Simulation summary

Within DFT-LDA, Ga6PSb5 (P3m1) is found to have a V/N of 26.4 Å³/atom.

Within r2SCAN meta-GGA, trigonal Y3PTe2 (P-3m1, trigonal) is found to have a V/N of 27.1 Å³/atom.

orthorhombic Rh2Pd (Immm, orthorhombic) was studied in r2SCAN meta-GGA, where its V/N equals 14.1 Å³/atom.

trigonal Al3Rh2Ni (P-3m1, trigonal) was studied in r2SCAN meta-GGA, where its V/N equals 12.8 Å³/atom.

Within optPBE-vdW, Bi2STeBr2 (P3m1) is found to have a V/N of 34.1 Å³/atom.

Within r2SCAN meta-GGA, SrCuCl4 (I4/mcm) (remark: not the ground state) is found to have a V/N of 25.0 Å³/atom.

MnSiAl (P42/mmc) was studied in r2SCAN meta-GGA (remark: doubtful), where its V/N equals 14.8 Å³/atom.

Within HSE12s, cubic IrNbTa2 (Fm-3m, cubic) is found to have a V/N of 16.5 Å³/atom.

monoclinic Ga2Ni2ScLa (C2/m, monoclinic) was studied in N12, where its V/N equals 17.9 Å³/atom.

Within GFN1-xTB (tight binding), orthorhombic Al3GaAs3Sb (Amm2, orthorhombic) is found to have a V/N of 23.2 Å³/atom.

Sr2CN2BrI (Cm) was studied in optB86b-vdW, where its V/N equals 24.9 Å³/atom.

Within DFT (PBEsol), rhombohedral Lu4Ba3O9 (R3, rhombohedral) is found to have a V/N of 15.9 Å³/atom. In experiments on it, the volume is 16.24 Å³/atom (diffraction).

Within r2SCAN meta-GGA, monoclinic MoW4Nb (C2/m, monoclinic) (at 4 GPa) is found to have a V/N of 15.9 Å³/atom.

Within DFT-LDA, face-centered cubic iridium is found to have a V/N of 13.9 Å³/atom. When it is measured, the volume is 14.15 Å³/atom (diffraction).

Within HSE06 hybrid DFT, tetragonal AlGaN2 (P4/mmm, tetragonal) (at 3 GPa) is found to have a V/N of 8.7 Å³/atom.

rhombohedral Al2GaIn2Sb5 (R3m, rhombohedral) (at 1 GPa) was studied in HSE12, where its V/N equals 30.7 Å³/atom.

Within PET-MAD-S 1.6 (machine-learned potential), cubic TiW (Fd-3m, cubic) is found to have a V/N of 16.1 Å³/atom.

orthorhombic MoVP2 (Pmm2, orthorhombic) (1 + 1 superlattice) was studied in r2SCAN meta-GGA, where its V/N equals 13.8 Å³/atom.

trigonal AgAs (P-3m1, trigonal) was studied in PET-OMat-S (machine-learned potential), where its V/N equals 22.7 Å³/atom.

Zr2N2O (C2/m) was studied in DFT (PBEsol), where its V/N equals 14.4 Å³/atom.

Within r2SCAN meta-GGA, tetragonal Zn3Pd2Sc (P4mm, tetragonal) is found to have a V/N of 15.4 Å³/atom.

ZnTi2N MAX phase (-2.4% uniaxial strain along [1-100]) was studied in r2SCAN+rVV10, where its V/N equals 12.7 Å³/atom.

B19 IrW (Pmma, orthorhombic) (+0.75% biaxial strain in the (100) plane) was studied in r2SCAN meta-GGA, where its V/N equals 15.0 Å³/atom. As measured, unstrained IrW (Pmma) has a volume of 14.78 Å³/atom (diffraction).

Within PET-OMAD-S (machine-learned potential), BaSrSc4S4Se4 (C222) (at 4 GPa) is found to have a V/N of 24.9 Å³/atom.

Within r2SCAN+SOC, rhombohedral ZnCuIrSr (R3m, rhombohedral) is found to have a V/N of 21.3 Å³/atom.

YSeF (P63/mmc) was studied in r2SCAN meta-GGA, where its V/N equals 18.3 Å³/atom. When YSeF (Pnma) is measured, the volume is 21.28 Å³/atom (diffraction).

Within DFT (PBEsol), tetragonal Ag2PdY3 (P4/mmm, tetragonal) is found to have a V/N of 22.2 Å³/atom.

Within PET-OMat-S (machine-learned potential), tetragonal Al2GaP3 (I-4m2, tetragonal) is found to have a V/N of 20.9 Å³/atom.

orthorhombic Mn2LaGe2N (Cmmm, orthorhombic) was studied in HSE03, where its V/N equals 16.9 Å³/atom.

Within SevenNet-0 (machine-learned potential), MgScMoO4 (Imma) (remark: doubtful: it relaxed to a cell whose proportions differ from the given one's by over 8%) is found to have a V/N of 12.4 Å³/atom.

Within r2SCAN meta-GGA, trigonal Al3PAs2 (P3m1, trigonal) (+2.4% biaxial strain in the (0001) plane) is found to have a V/N of 22.9 Å³/atom.

Within optB88-vdW, monoclinic CdSbBr (P2_1/m, monoclinic) is found to have a V/N of 32.4 Å³/atom.